{"compound": "Zn4Sn2TeSe5", "space_group": "C2/m", "method": "r2SCAN meta-GGA", "E_f [eV/atom]": -0.4}
{"compound": "LuYCsF7", "space_group": "Amm2, orthorhombic", "method": "DFT (PBEsol)", "E_f [eV/atom]": -3.9}
{"compound": "lithium hexafluorotitanate", "space_group": "P-31m, trigonal", "method": "r2SCAN meta-GGA", "atomic volume [Å^3/atom]": 10, "lab value": "Li2TiF6 (P42/mnm): volume 10.64 Å³/atom (diffraction)"}
{"compound": "Ac2Cs2SeS3", "space_group": "Pm, monoclinic", "method": "r²SCAN+D4", "average high-frequency dielectric constant": 4.199, "zero-frequency electronic refractive index (directional average)": 2.049}
{"compound": "InAgZr", "space_group": "P6_3/mmc, hexagonal", "method": "vdW-DF3-opt2", "atomic volume [Å^3/atom]": 20}
{"compound": "W2TaN3", "space_group": "R32, rhombohedral", "method": "DFT (PBEsol)", "E_f [eV/atom]": -0.7}
{"compound": "CrWZr4", "space_group": "P4/mmm, tetragonal", "method": "DFT (PBEsol)", "D(E) averaged from about 0.2 eV below to about 0.2 eV above E_F [states/eV per atom]": 1.468, "spin polarization near the Fermi level [%]": -7.83, "arithmetic mean of the Voigt and Reuss shear moduli [GPa]": 27.59, "Young's modulus (Voigt–Reuss–Hill average) [GPa]": 76.80, "elastic constant C11 [GPa]": 187.3, "elastic constant C12 [GPa]": 93.35}
{"compound": "wurtzite gallium mononitride", "space_group": "P6_3mc, hexagonal", "method": "GAM", "static relative permittivity": 12, "lab value": "static permittivity 8.9 (wurtzite, 298 K)"}
{"compound": "Cr3V2", "space_group": "I4/mmm, tetragonal", "system": "-0.5% biaxial strain in the (110) plane", "method": "DFT (PBEsol)", "calculated band gap [eV]": 0.0}
{"compound": "antimony chloride oxide", "space_group": "P4/nmm, tetragonal", "method": "SevenNet-0+D3(BJ) (machine-learned potential)", "remark": "doubtful: it relaxed to a cell whose proportions differ from the given one's by over 8%", "E_f [eV/atom]": -1.3, "lab value": "SbOCl (P21/c): formation enthalpy -374 kJ/mol, or -1.29 eV/atom (298.15 K)"}
{"compound": "InB3AsPSb2", "space_group": "P1, triclinic", "method": "r2SCAN meta-GGA", "highest phonon frequency at q = 0 for the cell used in the calculation [cm^-1]": 643.5, "ΔE_mix vs. C2 InB3P2Sb2 and C2 InB3As2Sb2 [meV/atom]": 0.725}
{"compound": "Lu3YSb2Se2", "space_group": "Cm, monoclinic", "method": "DFT (PBEsol)", "Debye temperature derived from elastic moduli [K]": 259.8}
{"compound": "MoTi", "space_group": "Cmmm, orthorhombic", "method": "PET-OMAD-S (machine-learned potential)", "B_0 [GPa]": 170}
{"compound": "RhW2C", "space_group": "P6_3/mmc, hexagonal", "method": "AM05", "remark": "doubtful: it includes the strain energy of another functional's geometry", "E_f [eV/atom]": 0.0}
{"compound": "Cd2AgCuBa2S5", "space_group": "Cm, monoclinic", "system": "+2.25% biaxial strain in the (001) plane", "method": "MACE-MPA-0+D3(BJ) (machine-learned potential)", "lowest optical-branch frequency at the BZ center (negative for an imaginary mode) [cm^-1]": 39.66}
{"compound": "W2P3", "space_group": "P6_3/mmc, hexagonal", "method": "DFT-LDA", "E_f [eV/atom]": -0.2}
{"compound": "Sr5Sb2OTe", "space_group": "P4/mmm, tetragonal", "method": "r²SCAN+rVV10", "hole effective mass (harmonic mean over directions) [mₑ]": 0.267}
{"compound": "AlAu5", "space_group": "P4/mmm, tetragonal", "system": "on the lattice of Pt5Al", "method": "r2SCAN meta-GGA", "mean nearest-neighbour (NN) spacing [Å]": 2.694, "average nearest-neighbor distance at the 12-coordinate Au site [Å]": 2.788}
{"compound": "Pt5Ru", "space_group": "C2/m, monoclinic", "method": "HSE06 hybrid DFT", "E_f [eV/atom]": 0.0}
{"compound": "TeAsI", "space_group": "P3m1", "method": "DFT-LDA", "atomic volume [Å^3/atom]": 30}
{"compound": "MnS2", "space_group": "R-3m", "method": "HSE06 hybrid DFT", "calculated band gap [eV]": 0.5, "lab value": "MnS2 (Pa-3): band gap 2.0 eV (approximate value quoted from Zhou et al.)"}
{"compound": "Ga6P5As", "space_group": "P-4m2, tetragonal", "method": "SCAN+rVV10", "calculated minimum direct energy gap [eV]": 1.706}
{"compound": "SnHgNa2S3Te", "space_group": "Cm, monoclinic", "method": "r²SCAN50", "calculated minimum direct energy gap [eV]": 4.094}
{"compound": "IrBaGe", "space_group": "P4/nmm, tetragonal", "system": "+1.5% biaxial strain in the (001) plane", "method": "SevenNet-0 (machine-learned potential)", "remark": "without LO-TO splitting", "highest-frequency Γ mode without LO–TO splitting [cm^-1]": 228}